We ran PET-OMat-S (machine-learned potential) on ZrTaN2 (space group P-3m1) and found that its bulk modulus is 261 GPa. When NaLaSn2O6 (space group P4/mmm) is calculated with MACE-MPA-0 (machine-learned potential), the bulk modulus is 153 GPa. When CdZn2O3 (space group P3m1) is calculated with MACE-MPA-0 (machine-learned potential), the bulk modulus is 110 GPa. We ran PET-MAD-S 1.6 (machine-learned potential) on Zr2Ta (space group P3m1) and found that its bulk modulus is 105 GPa. We ran MACE-MPA-0 (machine-learned potential) on Co2PdMn (space group P21/m) and found that its bulk modulus is 123 GPa. When fluorite-type NbH2 (space group Fm-3m) is calculated with GGA-PBE, the bulk modulus is 180 GPa. We ran GGA-PBE on cubic perovskite CaNbO3 (space group Pm-3m) and found that its bulk modulus is 178 GPa. We ran PET-MAD-S 1.6 (machine-learned potential) on In4GaBN6 (space group Cm) and found that its bulk modulus is 176 GPa. When Cd3HgSe2Te2 (space group Pmm2) is calculated with PBE+D3, the bulk modulus is 45 GPa. We ran SevenNet-l3i5 (machine-learned potential) on RuAl5Cu (space group P-6m2) and found that its bulk modulus is 119 GPa. When SrMgTi2O6 (space group Fm-3m) is calculated with MACE-MPA-0 (machine-learned potential), the bulk modulus is 181 GPa. When zinc-blende ZnO is calculated with PBEsol+U, the bulk modulus is 145 GPa. In experiments on ZnO (P63mc), the bulk modulus is 144.7 GPa (optical interferometry). We ran MACE-MPA-0 (machine-learned potential) on Sr2PbZrO6 (space group Fm-3m) and found that its bulk modulus is 138 GPa. When aluminum nitride is calculated with r²SCAN, the bulk modulus is 212 GPa. In experiments on it, the bulk modulus is 202 GPa (wurtzite). When Ti3TaSi3Ge (space group Pm) is calculated with PET-OMat-S (machine-learned potential), the bulk modulus is 151 GPa. When LaYAl2O6 (space group P-3m1) is calculated with GGA-PBE, the bulk modulus is 156 GPa. We ran PET-OMat-S (machine-learned potential) on ZrCd2 (space group Fd-3m) and found that its bulk modulus is 87 GPa. We ran rVV10 on AuCd (space group Pm-3m) (lattice fixed to that of AuZn) and found that its bulk modulus is 227 GPa. We ran Stillinger-Weber (force field) on CdHgSe2 (space group P3m1) (lattice fixed to that of CdHgS2) and found that its bulk modulus is 72 GPa. We ran DFT-LDA on layered hexagonal scandium nitride and found that its bulk modulus is 182 GPa. Experimentally, ScN (Fm-3m) has a bulk modulus of 221 GPa (powder, synchrotron XRD in a diamond anvil cell to 53.9 GPa). When Ga3P2Sb (space group P3m1) (lattice fixed to that of In3P2Sb) is calculated with PET-OMAD-S (machine-learned potential), the bulk modulus is 20 GPa. When rock-salt ZrC (space group Fm-3m) is calculated with PET-OMAD-S (machine-learned potential), the bulk modulus is 229 GPa. When it is measured, the bulk modulus is 206 GPa (298 K). When Nb3TaO8 (space group Cmmm) is calculated with SevenNet-0 (machine-learned potential), the bulk modulus is 218 GPa. We ran MACE-MPA-0 (machine-learned potential) on Sn7S2Se5 (space group R-3m) and found that its bulk modulus is 50 GPa. When Pb2ZrTiO6 (space group P4/mmm) is calculated with r2SCAN+rVV10, the bulk modulus is 185 GPa. Experimentally, PbZr0.5Ti0.5O3 (alloy) has a bulk modulus of 76 GPa (ceramic, sample possibly porous). We ran DFT-LDA on tellurium (space group Pm-3m) and found that its bulk modulus is 62 GPa. When Te (P3121) is measured, the bulk modulus is 23 GPa (298 K, isothermal). We ran PET-OMat-S (machine-learned potential) on Ag2BiNbO6 (space group R-3) and found that its bulk modulus is 136 GPa. When NbSiO4 (space group Cmmm) is calculated with SevenNet-l3i5 (machine-learned potential), the bulk modulus is 264 GPa. When Y2Sc5GaN8 (space group P4/mmm) is calculated with GGA-PBEsol, the bulk modulus is 196 GPa. We ran CHGNet 0.3.0 (machine-learned potential) on Ti (space group Fm-3m) and found that its bulk modulus is 84 GPa. In experiments on Ti (P63/mmc), the bulk modulus is 107.7 GPa (293 K). We ran MACE-MPA-0 (machine-learned potential) on InTe (space group Pnnm) and found that its bulk modulus is 19 GPa. In experiments on InTe (I4/mcm), the bulk modulus is 28.7 GPa (high-pressure diffraction). We ran MACE-MPA-0 (machine-learned potential) on ZrFeH2 (space group Cmcm) and found that its bulk modulus is 167 GPa.